BiInO3 (Pnma): calculated and measured properties

### Volume
| source | value | notes |
|---|---|---|
| measured | 13.99 Å³/atom | diffraction |
| GAM | 14.59 Å³/atom | calculated |
| r2SCAN+rVV10 | 13.59 Å³/atom | calculated |
| DFT-LDA | 13.5 Å³/atom | calculated |
| r2SCAN meta-GGA | 13.74 Å³/atom | calculated |
| PBE+D3 | 14.29 Å³/atom | calculated |
| SevenNet-0 (machine-learned potential) | 14.25 Å³/atom | calculated |
| r2SCANh | 13.61 Å³/atom | calculated |
| rev-vdW-DF2 | 13.92 Å³/atom | calculated |
| SevenNet-l3i5 (machine-learned potential) | 14.2 Å³/atom | calculated |
| DFT (PBE) | 14.15 Å³/atom | calculated |
| HSE06 hybrid DFT | 13.67 Å³/atom | calculated |
| HSE06+D3 | 13.31 Å³/atom | calculated |
| DFT (PBEsol) | 13.66 Å³/atom | calculated |
| PET-OMAD-S+D3(BJ) (machine-learned potential) | 13.38 Å³/atom | calculated |